DFT results

Calculations on WReS$_3$Se (P3m1, trigonal) with DFT (LDA) yield a magnetization M of 0.0 μB/atom.
Calculations on an isolated sheet of 2H-vanadium ditelluride (4 ML) with DFT (LDA) yield a magnetization M of 0.3 μB/atom.
With DFT-PBEsol, we obtain for Co$_4$Rh (110) (I4/m, tetragonal) (11.9 Å thin film) a magnetization M of 1.5 μB/atom.
Calculations on ilmenite-type nickel(II) titanate with mBJ yield a magnetization M of 0.4 μB/atom. In experiments on it, the saturation moment per atom is 0.446 μB (in a saturating field, 1.5 K, pulsed-field magnetisation).
With DFT-PBE, we obtain for FeCo (001) (Imma, orthorhombic) (15.9 Å thin film) a magnetization M of 2.2 μB/atom.
Calculations on face-centered cubic cobalt (110) (20.0 Å thin film) with DFT-PBEsol yield a magnetization M of 1.7 μB/atom.
Calculations on L11 CuNi with WC yield a magnetization M of 0.0 μB/atom.
With DFT-PBEsol, we obtain for IrAgCo (100) (Imm2, orthorhombic) (6.7 Å thin film) a magnetization M of 0.9 μB/atom.
With revPBE, we obtain for L12 PdFe$_3$ (111) (4.3 Å thin film) a magnetization M of 2.2 μB/atom.
With DFT-PBE, we obtain for Mn2Co2AlIn3 (Fmmm) a magnetization M of 0.9 μB/atom.
Calculations on TiInAs$_2$ (11-20) (P3m1, trigonal) (8.4 Å thin film) with DFT-PBEsol yield a magnetization M of 0.1 μB/atom.
With DFT-PBEsol, we obtain for the (110) surface of RuFe2Ni (P4/mmm) (4.2 Å film) a magnetization M of 1.9 μB/atom.